Computed values

[SevenNet-0 (machine-learned potential)] ordered CoGe₀.₂₅Si₀.₇₅ (R3), (0001) biaxial strain, ε = -0.75%: elastic strain energy = 1.258 meV/atom, mean in-plane normal stress in the tension-positive convention = -2.388 GPa
[DFT-PBE] cubic SrTiO₃ (Pm3̄m), (001) biaxial strain, ε = +1.6% (remark: without LO-TO splitting): highest phonon wavenumber at q = 0 (without LO–TO splitting) = 508 cm-1; vs measured: unstrained SrTiO3 (cubic perovskite, Pm-3m): highest zone-centre phonon = 544 cm⁻¹ (single crystal, 300 K, infrared ellipsometry)
[DFT-PBEsol] HfVS₄ (P2₁/m): mean atomic volume = 17.4 Å3/atom
[DFT-PBE] Pb₃C₂Ge (P3m1), (0001) biaxial strain, ε = +0.75%: unit cell dimension a = 4.016 Å, c-axis lattice parameter = 10.26 Å, calculated density = 8.325 g/cm³, average nearest-neighbor distance = 2.402 Å, minimum distance from C to its nearest neighbors = 2.295 Å, longest C–neighbour distance in the first coordination sphere = 2.425 Å